## cesium thiocyanate (Pnma)
vdW-DF2 results
sound velocity, longitudinal: 2.77 km/s
transverse acoustic velocity: 1.34 km/s
θ$_{D}$: 144 K
measured: Debye temperature = 132 K (from elastic constants, from room-temperature ultrasonic elastic constants)